Simulation summary

According to PET-OMAD-S+D3(BJ) (machine-learned potential), MoCrO$_3$S$_3$ [Pm, #6] has a volume of 18.8 Å³/atom. According to PET-OMat-S (machine-learned potential), RhPt [R-3m, #166] (applied [0001]–[11-20] shear of +3.38%) has an energy relative to the unstrained cell of 5.066 meV/atom and a shear stress of 3.234 GPa. At the PBE level, a sheet of WSSe (+1.6% biaxial strain in its plane) shows an energy relative to the unstrained cell of 7.342 meV/atom and a mean in-plane stress, positive in tension of 2.388 N/m. According to PBE, Zn2HfTiO6 [C2/m] has a lowest optical phonon at the zone centre (negative if imaginary) of -217.0 cm⁻¹. According to PBE+U, NiZnTe3O8 [C2] has a volume of 15.1 Å³/atom. According to PET-OMAD-S (machine-learned potential), ScGaN$_2$ [P4/mmm, #123] (under biaxial strain of +1% in the (100) plane) has a volume of 10.6 Å³/atom. According to rVV10, HfPtTe4 [P2/m] (at 4 GPa) has a volume of 27.3 Å³/atom. At the PBE level, CePtSi2 [Cmcm] (+1% biaxial strain in the (100) plane) shows a net moment of 0.11 μB/atom. At the r²SCAN level, LaTaN$_2$O [Fmmm, #69] (uniaxially strained by +2% along [010], zero transverse strain) shows an energy relative to the unstrained cell of 5.704 meV/atom and a uniaxial stress, positive in tension of 7.146 GPa. At the PBE+D3(BJ) level, 1T-TiSe2 [P-3m1] (at 2 GPa) shows a density of states within about 0.2 eV of the Fermi level of 0.316 states/eV per atom and a mean Fermi velocity of 4.462 10⁵ m/s. According to PBEsol, L10 NiAu (ferromagnetic) has a net moment of 0.16 μB/atom. At the PW91 level, Cu2NiO4 [Imma] (-0.5% biaxial strain in the (001) plane) shows a volume of 10.1 Å³/atom. According to GW (G₀W₀@PBE), InSc$_2$AlN$_4$ [P-4m2, #115] has a theoretical smallest direct gap of 2.558 eV. At the PBE level, Mg$_4$OSe$_3$ [R3m, #160] shows an energy of formation of -1.39 eV/atom. At the PBE level, NiMoP$_2$ [P6$_3$/mmc, #194] (-1.2% uniaxial deformation along [0001]) (remark: without LO-TO splitting) shows a top optical phonon of 385 cm-1. At the RPBE level, alpha-Sn (remark: without LO-TO splitting) shows a top optical phonon of 171 cm-1. As measured, Sn (diamond cubic (alpha-Sn), Fd-3m) has a highest zone-centre phonon of 198 cm⁻¹ (film, 300 K, Raman spectroscopy). At the PBE+D3(BJ) level, Cs$_2$AgGaCl$_6$ [P-3m1, #164] (uniaxially strained by +2.4% along [0001], zero transverse strain) shows a mean electron mass of 0.69 m_e. According to MACE-MPA-0 (machine-learned potential), MnFe$_5$Se$_6$ [P-3m1, #164] has a lowest optical phonon at the zone centre (negative if imaginary) of 47.03 cm⁻¹. According to PBE, K$_4$AgAuSbAs [Cm, #8] (under biaxial strain of +1.5% in the (001) plane) has a theoretical band gap of 1.11 eV. At the LDA level, LiAsSe$_2$ [Cm, #8] shows a volume of 19.9 Å³/atom. Experiment gives LiAsSe2 (Cc) a volume of 21.74 Å³/atom (100 K, diffraction). According to PBE+D3(BJ), AlBAsSb [R3m, #160] has an energy of formation of 0.07 eV/atom. According to SevenNet-0 (machine-learned potential), an ultrathin sheet of GeS (uniaxial strain of -1.5% parallel to the shortest primitive vector) has a lowest optical phonon at the zone centre (negative if imaginary) of 58.60 cm⁻¹. According to SCAN, Nb$_2$Se$_5$ [Pbam, #55] (remark: doubtful: the gap is so narrow that the bands may be inverted) has a mean electron mass of 0.32 m_e. At the r2SCAN0 level, Cu$_3$TaTe$_3$Se [R3m, #160] (under biaxial strain of +1.2% in the (10-10) plane) shows a theoretical band gap of 2.50 eV. According to PBE+U, Ba$_2$CoBiO$_6$ [I4/mmm, #139] has a lattice constant a of 6.002 Å and a lattice constant c of 8.105 Å. At the SevenNet-0 (machine-learned potential) level, TaZrTi$_2$O$_8$ [Cmm2, #35] shows a volume of 11.8 Å³/atom. At the PBE level, CdZnS$_2$ [P3m1, #156] shows an energy relative to the R3m structure of 1.23 meV/atom. At the PBEsol level, an ultrathin sheet of SnSb$_2$Te$_4$ shows a theoretical band gap of 0.58 eV. At the revPBE level, Mn$_7$FeNi$_8$ [Fmmm, #69] shows a net moment of 2.16 μB/atom. At the PBE+U level, Gd$_2$PbGe$_2$ [P4/mbm, #127] shows a volume of 24.9 Å³/atom. According to optB88-vdW, B2 YRh has a theoretical band gap of 0.00 eV. At the HSE03 level, an ultrathin sheet of GeSnCl$_4$ shows a theoretical smallest direct gap of 3.501 eV.